HSE06+D3 run on monoclinic Bi₂In₄S₉ (P2₁/m, monoclinic) finished: theoretical band gap = 2.53 eV
DD-RSH-CAM with spin-orbit coupling run on monoclinic PbMg₇Zn₁₆S₂₄ (Pm, monoclinic) finished: theoretical band gap = 3.39 eV
r²SCAN run on monoclinic Y₂MnFeO₆ (P2₁/c, monoclinic) finished: theoretical band gap = 0.00 eV
PBEsol run on monoclinic Ti₄C₃ (C2/m, monoclinic) finished: theoretical band gap = 0.00 eV
DD-r2SCANH with spin-orbit coupling run on n = 3 Ruddlesden–Popper Sr₄Ti₃O₁₀ finished: theoretical band gap = 3.93 eV; vs lab value: Sr4Ti3O10 (I4/mmm): band gap = 3.39 eV (film, 49.3 nm, in the basal plane, ellipsometry and reflectivity)
HSE06 run on orthorhombic Ca₂SnO₄ (Pbam, orthorhombic) finished: theoretical band gap = 4.50 eV; vs lab value: band gap = 5.05 eV
DD-r2SCANH with spin-orbit coupling run on hexagonal Ba₃AsP₂ (P-62m, hexagonal) finished: theoretical band gap = 1.48 eV
HSE06 run on monoclinic InSb₃Te₆ (P2₁/m, monoclinic) finished: theoretical band gap = 0.34 eV
HSE06 run on monoclinic MgBe₂Te₃ (Cc, monoclinic) finished: theoretical band gap = 2.76 eV
r²SCAN run on rhombohedral Sr₃Ga₂O₆ (R3, rhombohedral) finished: theoretical band gap = 3.52 eV
r²SCAN run on V4W5Mo2 (C2/m) finished: theoretical band gap = 0.00 eV
HSE06 run on tetragonal AgInSiS₄ (I-4, tetragonal) finished: theoretical band gap = 2.91 eV
HSE06 run on Cd16Be7MoO24 (Pm) finished: theoretical band gap = 0.00 eV
HSE06 run on orthorhombic LaOS (Cmce, orthorhombic) finished: theoretical band gap = 2.50 eV; vs lab value: optical gap = 2.56 eV (the onset of absorption within the sulphur pairs, at an unstated temperature, by diffuse reflectance, on a powder)
HSE06 run on orthorhombic BaZnGeSe₄ (Ama2, orthorhombic) finished: theoretical band gap = 2.43 eV; vs lab value: band gap = 2.46 eV (powder)
HSE06 run on Hg3(BO3)2 (R-3c) finished: theoretical band gap = 3.90 eV